Calculated properties

[HSE06] CsPF4 (C2): calculated direct gap E_g,dir = 6.014 eV
[HSE06] ordered Mg0.4Zn0.6S (Imm2), +1% [010] uniaxial strain, lateral dimensions fixed: calculated direct gap E_g,dir = 3.605 eV, strain-induced change in total energy = 0.626 meV/atom, uniaxial normal stress (compression negative) = 1.133 GPa
[DD-r2SCANH] ordered Sr0.25Ca0.75O (Pm-3m): calculated direct gap E_g,dir = 6.199 eV
[HSE06] zirconia (P42/nmc), sheared by +2.25% between the [100] and [001] axes: calculated direct gap E_g,dir = 5.839 eV, strain-induced change in total energy = 0.526 meV/atom, τ_shear = 0.664 GPa [expt.: ZrO2 (tetragonal, P42/nmc): smallest direct gap 5.87 eV (film, nanostructure, 5 nm layers in Al2O3 nanolaminate, Al2O3 absorption subtracted, optical transmission and reflection)]
[HSEsol] Se2I (C2/m): calculated direct gap E_g,dir = 1.332 eV
[GW (G0W0 from r2SCAN)] C10H8N2S2 (P21/c), at 0.5 GPa: calculated direct gap E_g,dir = 5.044 eV
[TASK] akimotoite (magnesium metasilicate), biaxial ε_∥ = +3%, (11-20) plane: calculated direct gap E_g,dir = 8.333 eV [expt.: unstrained MgSiO3 (enstatite, Pbca): band gap 8.8 eV (300 K, normal-incidence specular reflectance)]
[HSE06] CdPb6S7 (I4/mmm): calculated direct gap E_g,dir = 1.232 eV
[TPSSh] Al3Ga2AsSb4 (Cm): calculated direct gap E_g,dir = 1.087 eV
[TASK] Al2In4Sb3As3 (P-4m2): calculated direct gap E_g,dir = 0.687 eV
[r2SCAN] Pb2Hg3Rb2S8 (P-1): calculated direct gap E_g,dir = 1.365 eV
[HSE06] ZnAt2 (I-42d): calculated direct gap E_g,dir = 2.848 eV, hole eff. mass (directional harmonic avg.) = 0.580 m_e, arithmetic mean of the Voigt and Reuss shear moduli = 4.65 GPa, VRH-averaged elastic modulus E = 11.20 GPa, C11 = 11.10 GPa, C12 = 0.33 GPa
[DD-RSH-CAM] AgZnPS2O2 (C2): calculated direct gap E_g,dir = 5.219 eV
[HSE06] TiAgCu3Te4 (I222), biaxial ε_∥ = -0.8%, (001) plane: calculated direct gap E_g,dir = 1.797 eV
[HSEsol] ordered GeTe0.5S1.5 (C2), +1% [010] uniaxial strain, lateral dimensions fixed: calculated direct gap E_g,dir = 2.706 eV, median of the energy distribution of optical transitions = 5.961 eV
[DD-RSH-CAM] ZrCu2O3 (P21/m): calculated direct gap E_g,dir = 3.676 eV
[HSE06] tetragonal strontium titanate, ε_biax = +1.5% in the (110) plane, all other strains zero: calculated direct gap E_g,dir = 3.260 eV, strain-induced change in total energy = 6.557 meV/atom, average in-plane stress (tensile positive) = 6.379 GPa [expt.: unstrained SrTiO3 (I4/mcm): band gap 3.2 eV (single crystal, 4.2 K, spectroscopic ellipsometry)]
[HSE06] Si3Ge4 (C2/m): calculated direct gap E_g,dir = 1.571 eV
[HSE06+D3] CF5NS2 (P-1): calculated direct gap E_g,dir = 4.832 eV
[M11] Cd2Mg2RbKCs2Sb4 (Fmm2), +2.4% [100] uniaxial strain, lateral dimensions fixed: calculated direct gap E_g,dir = 4.810 eV
[HSE06] W2SnHfO10 (Cm): calculated direct gap E_g,dir = 1.681 eV
[evGW0@r2SCAN] alpha-cristobalite germanium dioxide, [110] axis strained uniaxially by -0.8%: calculated direct gap E_g,dir = 6.718 eV [expt.: unstrained GeO2 (rutile, P42/mnm): band gap 4.68 eV]
[HSE06+D3] C3H9ClSi (P21/m), at 0.5 GPa: calculated direct gap E_g,dir = 7.375 eV
[DSH] orthorhombic tridymite (SiO2) (C2221): calculated direct gap E_g,dir = 10.64 eV [expt.: SiO2 (P42/mnm): optical gap 8.75 eV (single crystal, 290 K, optical absorption threshold)]